Computed values

CaO3Sn in R-3, rhombohedral by r2SCAN50 → calculated largest spacing between adjacent energy levels near the Fermi level 8.122 eV, calculated energy gap between occupied and unoccupied states 8.122 eV [expt.: band gap 4.4 eV (powder, optical absorption)]
SrZrGeO5 in C2/c, Ta substituting for Zr, 1 in 4 by LDA (remark: doubtful: it includes the strain energy of another functional's geometry) → substitutional energy 2.67 eV
C3Ge4Si3 in Cm, monoclinic, neutral missing Si atom (v(Si)) (next to 4 Ge), relative to the pure elements, supercell of 30 atoms by optB86b-vdW (remark: doubtful: it includes the strain energy of another functional's geometry) → formation energy -1.02 eV
Al10Ge2O19 in Cmc21, orthorhombic by PBEsol → calculated largest spacing between adjacent energy levels near the Fermi level 2.485 eV, calculated energy gap between occupied and unoccupied states 2.485 eV
HfPd3Al2 in P-3m1, (10-10) surface, 3.8 Å film by N12 (remark: doubtful: it includes the strain energy of another functional's geometry) → E_surf 1.88 J/m²
HfO2, (100)-oriented film, ~7 Å thick by HSEsol → calculated lowest direct bandgap 5.358 eV
AsGeSe in C2/m, monoclinic by rVV10 → modulus of rigidity (Hill average) 14.00 GPa, Young's modulus (Voigt–Reuss–Hill average) 35.68 GPa, Voigt-Reuss-Hill Poisson ratio ν_VRH 0.274
Ag3Mg4 in I4/mmm, tetragonal by PBEsol → B0 63 GPa
Br2Cl4Tl2Zr in C2/m, monoclinic by HSE06 → me* 1.75 m_0
ordered YSc1.5In0.5N3 in C2, monoclinic, C at the N position (C(N)) (site 1 of 3), on 1 of 18 sublattice sites by HSE06 (remark: doubtful: the k-mesh, or the interpolation on it, may be too coarse) → calculated largest spacing between adjacent energy levels near the Fermi level 1.106 eV
Mg4RhPd2Au in R-3m, (11-20) surface, 6.7 Å film by HSE06 (remark: doubtful: it includes the strain energy of another functional's geometry) → E_surf 1.16 J/m²
KLiMgO2 in C2/m, monoclinic by r2SCAN → formation energy per atom -2.13 eV atom⁻¹